Computed values

formula & space group & system & theory & remark & calculated E$_{g}$^dir [eV] & experiment \\
\hline
AlYO$_{3}$ & R$\bar{3}$c, no. 167 & - & HSE06@PBE & - & 7.078 & - \\
ordered Cd$_{0.5}$Zn$_{0.5}$Se$_{0.5}$S$_{0.5}$ & Pmm2, no. 25 & (001) biaxial strain, ε$_{∥}$ = -3%, ε$_{⊥}$ = 0 & GW (G₀W₀@PBE) & - & 1.795 & Cd0.5Zn0.5Se0.5S0.5 (wurtzite, P63mc): band gap 2.45 eV (film, 300 K, optical transmission) \\
ordered Hf$_{0.5}$Zr$_{0.5}$O$_{2}$ & P$\bar{4}$m2, no. 115 & under +1.12% shear between [110] and [001] & GLLB-SC & - & 7.473 & - \\
InP & - & - & GGA-PBE & - & 0.420 & band gap 1.34 eV (298 K) \\
TaLi$_{7}$O$_{6}$ & R3, no. 146 & +1.5% [1$\bar{1}$00] uniaxial strain & HSE06@PBE & - & 6.588 & - \\
Al$_{4}$B$_{3}$P$_{7}$ & Cm, no. 8 & (001) biaxial strain, ε$_{∥}$ = +1%, ε$_{⊥}$ = 0 & PBE+D3 & - & 1.030 & - \\
MgZnO2 & P-4m2 & -1.6% biaxial strain in the (110) plane & HSE06@PBE & - & 3.593 & MgZnO2 (alloy, P63mc): band gap 4.5 eV (film) \\
NbLiO$_{3}$ & P4mm, no. 99 & under +2.25% shear between [001] and [110] & HSE06@PBE & - & 4.612 & unstrained NbLiO3 (R3c): smallest direct gap 4.12 eV (optical absorption) \\
TiSO$_{5}$ & Pnma, no. 62 & -1% [010] uniaxial strain & BLYP & - & 2.184 & - \\
AlGa$_{2}$P$_{3}$ & P3m1, no. 156 & - & GW (G₀W₀@PBEsol) & - & 2.844 & - \\
ordered GaP$_{0.75}$As$_{0.25}$ & P$\bar{4}$m2, no. 115 & ε$_{biax}$ = -2.4% in the (001) plane & GW (G₀W₀@PBEsol) & - & 1.962 & - \\
beta-cristobalite-type GeO$_{2}$ & I$\bar{4}$2d, no. 122 & - & r²SCANh & - & 5.655 & GeO2 (rutile, P42/mnm): band gap 4.6 eV \\
Zr$_{2}$PbSrO$_{6}$ & Pmm2, no. 25 & ε$_{biax}$ = -0.8% in the (010) plane & GW (G₀W₀@PBEsol) & - & 4.446 & - \\
NiPS$_{3}$ & C2/m, no. 12 & -0.5% [100] uniaxial strain & DFT-LDA & doubtful: the gap is so narrow that the bands may be crossed or inverted & 0.406 & NiPS3 (C2/m): optical gap 1.8 eV (roughly, the onset of absorption above weak d–d peaks, between 10 and 400 K, by spectroscopic ellipsometry, on a single crystal) \\
ordered Ge$_{0.5}$Si$_{0.5}$C & P3m1, no. 156 & ε$_{biax}$ = +2.4% in the (11$\bar{2}$0) plane & GGA-PBEsol & - & 3.307 & - \\
Y3TaO7 & C2221 & -1% uniaxial strain along [010] & HSE06@PBE & - & 5.748 & - \\
ordered PbZr$_{0.5}$Ti$_{0.5}$O$_{3}$ & I4/m, no. 87 & ε$_{biax}$ = +2% in the (110) plane & DFT-LDA & - & 2.087 & - \\
SnGeSi2O8 & Imm2 & - & rSCAN & - & 3.426 & - \\
TiPbSr$_{2}$O$_{6}$ & I4/m, no. 87 & - & HSEsol & - & 3.173 & - \\
ordered Ga$_{0.25}$Al$_{0.75}$P$_{0.5}$As$_{0.5}$ & Pm, no. 6 & +0.8% [001] uniaxial strain & GW (G₀W₀@PBE) & - & 2.064 & - \\
ordered MgSe$_{0.25}$Te$_{0.75}$ & P3m1, no. 156 & - & GGA-PBE & - & 1.947 & - \\
ordered W$_{0.75}$Mo$_{0.25}$Te$_{2}$ & Imm2, no. 44 & - & DFT-LDA & - & 0.899 & - \\
1T-HfSe$_{2}$ & - & - & GW (G₀W₀@PBE) & - & 2.087 & smallest direct gap 2.02 eV (1T, reflectivity) \\
Sc$_{4}$C$_{3}$ & R$\bar{3}$m, no. 166 & - & PW91 & - & 0.192 & - \\